{"compound": "RuNi4Si10", "space_group": "C2/m", "system": "point defect Pt(Ni) (site 2 of 2), 1 of 12 replaced", "method": "HSE", "substitution energy [eV]": -0.40}
{"compound": "(10-10) Sc3RuPt2 surface", "space_group": "P-3m1", "system": "t_film = 11.8 Å", "method": "r²SCAN+SOC", "remark": "doubtful: it includes the strain energy of another functional's geometry", "surface energy [J/m²]": 1.70}
{"compound": "ZrTi2VN4", "space_group": "R-3m", "system": "point defect S(N) (next to 3 Ti and 3 Zr), 1 of 16 replaced", "method": "r²SCAN", "lattice constant a [Å]": 3.084, "lattice constant c [Å]": 30.17, "mean distance from the doped site to its 6 nearest neighbours [Å]": 2.410, "change in volume per atom [%]": 4.728}
{"compound": "Cs2AgVS4", "space_group": "Fddd", "system": "point defect W(V), 1 of 4 replaced", "method": "r²SCAN", "remark": "doubtful: it includes the strain energy of another functional's geometry", "substitution energy [eV]": 1.90}
{"compound": "Zn8CS7", "space_group": "P3m1", "system": "middle impurity pair", "method": "r²SCAN+rVV10", "calculated widest gap near the Fermi level [eV]": 2.486, "calculated gap between filled and empty levels [eV]": 0.000}
{"compound": "In2SnMoO8", "space_group": "Cmmm", "system": "point defect Sn(In)[0], 24-atom cell, chemical potentials of the pure elements", "method": "LDA", "remark": "doubtful: it includes the strain energy of another functional's geometry", "defect formation energy [eV]": -0.72}
{"compound": "IrNi", "space_group": "R-3m", "system": "point defect Au(Ni), 1 of 16 replaced", "method": "LDA", "density of states within about 0.4 eV of the Fermi level [states/eV per atom]": 1.546}
{"compound": "K2CaHfSe4", "space_group": "P2/m", "system": "Sr substituting for K (site 2 of 2), 1 in 8", "method": "vdW-DF2", "calculated widest gap near the Fermi level [eV]": 1.191, "calculated gap between filled and empty levels [eV]": 0.000}
{"compound": "MgRuO4", "space_group": "P2/c", "system": "(001) surface, 5.0 Å film", "method": "AM05", "density of states within about 0.2 eV of the Fermi level [states/eV per atom]": 0.678}
{"compound": "(0 0 1) Sr2SiO4 surface", "space_group": "Fddd", "system": "t_film = 16.1 Å", "method": "r²SCAN", "calculated band gap [eV]": 4.13}
{"compound": "Ca2Ta2O7", "space_group": "Fd-3m", "system": "Fe substituting for Ta, 1 in 8", "method": "GGA-PBEsol", "substitution energy [eV]": 7.04}
{"compound": "Mg12In3Bi", "space_group": "P4/mmm", "system": "point defect Zn(Mg) (site 1 of 5), 1 of 24 replaced", "method": "HSEsol", "remark": "doubtful", "density of states within about 0.4 eV of the Fermi level [states/eV per atom]": 0.323}
{"compound": "(1 1 0) Fe3Pt2Pd surface", "space_group": "P4/mmm", "system": "t_film = 7.6 Å", "method": "GGA-PBEsol", "work function [eV]": 4.95}
{"compound": "ordered Ga2Si0.5Ge0.5Te", "space_group": "I-4", "method": "GGA-PBEsol", "bulk modulus [GPa]": 55}
{"compound": "ScIrGa2", "space_group": "Cmcm", "method": "PET-MAD-S 1.6 (machine-learned potential)", "lowest optical phonon at the zone centre (negative if imaginary) [cm⁻¹]": 73.81}
{"compound": "(1 1 0) Sc2RuNi surface", "space_group": "Fm-3m", "system": "t_film = 6.7 Å", "method": "HISS", "work function [eV]": 4.03}
{"compound": "(10-10) TaPd3 surface", "space_group": "P63/mmc", "system": "t_film = 14.2 Å", "method": "r²SCAN+SOC", "work function [eV]": 4.76}
{"compound": "M'-LuTaO4", "space_group": "P2/c", "system": "vanadium substituting for Ta, 1 of 4 replaced", "method": "GGA-PBEsol", "substitution energy [eV]": 2.06}
{"compound": "(1 1 0) ordered CaSnAs0.5P0.5 surface", "space_group": "P4mm", "system": "t_film = 5.9 Å", "method": "BEEF-vdW", "remark": "doubtful", "density of states within about 0.2 eV of the Fermi level [states/eV per atom]": 0.412}
{"compound": "(0 0 1) KTcO3 surface", "space_group": "P21/m", "system": "t_film = 13.0 Å", "method": "BEEF-vdW", "calculated smallest direct gap [eV]": 0.998}
{"compound": "ordered TiSe2.5S0.5", "space_group": "Pm", "method": "LDA", "density of states within about 0.4 eV of the Fermi level [states/eV per atom]": 0.177}
{"compound": "(1 1 0) Ag2In3Bi surface", "space_group": "Fmm2", "system": "t_film = 4.9 Å", "method": "GGA-PBEsol", "surface energy [J/m²]": 0.56}
{"compound": "Ca2CdO3", "space_group": "P-3m1", "method": "HSEsol", "calculated band gap [eV]": 3.75}
{"compound": "(0 1 0) VMo4 surface", "space_group": "C2/m", "system": "t_film = 4.4 Å", "method": "rMS-RPBEl", "work function [eV]": 4.32}
{"compound": "ScIrCoB2", "space_group": "I-4m2", "method": "HSE12s", "density of states within about 0.4 eV of the Fermi level [states/eV per atom]": 0.313}
{"compound": "Fe3Ni", "space_group": "P2/m", "system": "point defect Co(Fe) (8-fold site), 16.7% Co doping", "method": "r²SCAN", "lattice constant a [Å]": 2.459, "lattice constant b [Å]": 4.002, "lattice constant c [Å]": 4.721, "mean distance from the doped site to its 8 nearest neighbours [Å]": 2.446, "change in volume per atom [%]": -0.531}
{"compound": "ordered In0.8Al0.2Sb", "space_group": "I-4m2", "method": "r²SCAN", "volume [Å³ per atom]": 34.0}
{"compound": "(1 0 0) NaFe2Sb2 surface", "space_group": "I4/mmm", "system": "t_film = 3.5 Å", "method": "LDA", "net moment [μB per atom]": 1.02}
{"compound": "TaW2Mo", "space_group": "Fm-3m", "method": "SOGGA", "density of states within about 0.2 eV of the Fermi level [states/eV per atom]": 0.405, "mean Fermi velocity [10⁵ m/s]": 7.988}
{"compound": "Al2S3", "space_group": "I41md", "system": "point defect Vac(S)[0] (2-fold site), in the sulfur-rich limit, using a cell of 40 atoms", "method": "r²SCAN+D3(BJ)-ATM", "defect formation energy [eV]": 3.69}
{"compound": "TlBr", "space_group": "Cmcm", "system": "2D sheet, thickness of 2 layers", "experimental value": "bulk TlBr (Pm-3m): smallest direct gap = 3.05 eV (optical)", "method": "LDA", "calculated smallest direct gap [eV]": 2.318}
{"compound": "BaGe3Se4", "space_group": "Pm", "system": "neutral Se vacancy (site 4 of 4), 32-atom cell, from the pure elements", "method": "GGA-PBEsol", "defect formation energy [eV]": 2.21}